DFT results

compound	space group	case	method	remark	result	lab value
InBN2	Cm	ε = +3% along [010], all other strain components zero	PBEsol	-	energy relative to the unstrained cell 15.21 meV/atom; uniaxial stress, positive in tension 14.22 GPa	-
ZrAl2SrO6	R32	-	r2SCAN	-	energy of formation -3.29 eV per atom	-
SiO2	P6222	-2% biaxial strain in the (0001) plane	HSE06@PBE	-	theoretical band gap 7.39 eV	unstrained SiO2 (phase not stated): band gap = 9.0 eV (indirect)
GeSi2O6	C222	-0.5% biaxial strain in the (001) plane	PBEsol	-	energy relative to the unstrained cell 0.337 meV/atom; mean in-plane stress, positive in tension -0.575 GPa	-
Ga3CdZn2Sc3O12	Cm	-3% uniaxial deformation along [010]	PET-OMAD-S (machine-learned potential)	-	volume 11.4 Å³ per atom	-
ordered In0.5Ga0.5S	-	atomically thin sheet	r2SCAN	doubtful	electron affinity 4.41 eV	-
4H-Ag	P63/mmc	started as P63/mmc	r2SCAN	doubtful	mean Fermi velocity 14.40 10⁵ m/s	-
ordered InTe0.25Se0.25S0.5	P3m1	ordered P3m1 structure with 25% unlike-atom pairs	PBE+D3(BJ)	-	energy relative to the P3m1 order with 12% unlike pairs 0.803 meV/atom	-
NiCo2VSi2	Pmc21	-	PBE	-	net moment 0.32 μB per atom	-
NaCs3BrICl2	P4/mmm	-	PET-OMat-S (machine-learned potential)	-	bulk modulus 11 GPa	-
4H-silicon carbide	-	input structure in space group P63mc	LDA	doubtful: it includes the strain energy of another functional's geometry	energy relative to the R3m structure -0.10 meV/atom	-
Nb2TiWS8	Cm	-	MACE-MPA-0 (machine-learned potential)	-	lowest optical phonon at the zone centre (negative if imaginary) -59.54 cm⁻¹	-
molybdomenite (lead selenite)	-	(001) biaxial strain, ε∥ = +1.6%, ε⊥ = 0	rVV10	-	mean distance to the nearest neighbour 1.905 Å; shortest distance from Se to its first shell of neighbours 1.728 Å; longest distance from Se to its first shell of neighbours 1.757 Å	-
TiNa4P2O9	Cmme	ε = +2% along [001], all other strain components zero	PET-OMAD-S (machine-learned potential)	without LO-TO splitting	top optical phonon 1135 cm⁻¹	-
ordered Sn0.0625Ge0.0625Si0.875	P-42m	-	LDA	-	energy of formation 0.04 eV per atom	-
palladium (Pd)	-	-	GFN1-xTB (tight binding)	-	volume 15.8 Å³ per atom	volume = 14.71 Å³/atom (diffraction)
Ge2SSe	Pmc21	-	GW (G0W0@PBEsol)	-	theoretical band gap 1.44 eV	Ge2SSe (alloy, Pnma): band gap = 1.38 eV (polarised absorption and photoreflectance)
wurtzite AlAs	P63mc	-	r2SCAN	-	elastic constant C13 35.34 GPa; elastic constant C33 162.6 GPa; elastic constant C44 36.09 GPa; Poisson's ratio (Hill average) 0.259; Vickers hardness (empirical estimate) 6.648 GPa; longitudinal speed of sound in a polycrystal 6.046 km/s	AlAs (F-43m): longitudinal speed of sound = 5.7 km/s (approximate, derived from GaAs/AlAs superlattice line frequencies with elastic model, along growth axis, Raman folded acoustic phonons); AlAs (zincblende, F-43m): Poisson's ratio = 0.3, Vickers hardness = 5 GPa
NiCo2Te4	Fd-3m	-	r2SCAN	-	density 7.795 g/cm³; mean distance to the nearest neighbour 2.471 Å; lattice constant a 10.54 Å; mean distance from the Te site to its 4 nearest neighbours 2.520 Å	-
Sc2Se2Te	-	atomically thin sheet, +1.2% in-plane biaxial strain	PBEsol	-	hole mass (harmonic mean over directions) 0.177 m_e; energy relative to the unstrained cell 1.942 meV/atom; mean in-plane stress, positive in tension 1.154 N/m	-
PbGe3O8	Cmmm	-	PBEsol	-	lowest optical phonon at the zone centre (negative if imaginary) 90.53 cm⁻¹	-
Ni4Pt4CoFe3	Pmm2	-	PBEsol	-	net moment 1.26 μB per atom	-
ordered Sn0.25Si0.75O2	P3m1	cell parameters taken from GeSi3O8	PBE	-	theoretical smallest direct gap 3.801 eV	-
AgH4GaO4	P2/m	at 3 GPa	PBE+D3(BJ)	-	theoretical smallest direct gap 1.186 eV	-
half-Heusler PdMnSb	F-43m	spin-polarized, FM	SCAN	-	net moment 1.42 μB per atom	PdMnSb (C1b, F-43m): saturation moment per atom = 1.32 μB
yttrium orthoaluminate (YAlO3)	Imma	ε = +1.5% along [001], all other strain components zero	AM05	-	mean electron mass 0.80 electron masses	-
ScInN2	R-3m	+2% biaxial strain in the (0001) plane, other dimensions held	PET-OMAD-S (machine-learned potential)	-	energy relative to the unstrained cell 12.95 meV/atom; mean in-plane stress, positive in tension 8.518 GPa	-
ordered NiGe0.5Si0.5	P21/m	-	LDA	doubtful: it includes the strain energy of another functional's geometry	energy of formation -0.46 eV per atom	-
C	Fd-3m	-	PBE0	-	theoretical band gap 6.04 eV	band gap = 5.47 eV (diamond)
FeCo3	Pm-3m	cell parameters taken from Pt3Fe	PBEsol	-	bulk modulus 33 GPa	-
Si5C4Ge	Cm	-	PBE+D3	doubtful: it includes the strain energy of another functional's geometry	energy of formation 0.02 eV per atom	-
layered hexagonal aluminum nitride	-	-	PBEsol0	-	theoretical smallest direct gap 5.585 eV	AlN (F-43m): smallest direct gap = 5.93 eV (film, spectroscopic ellipsometry)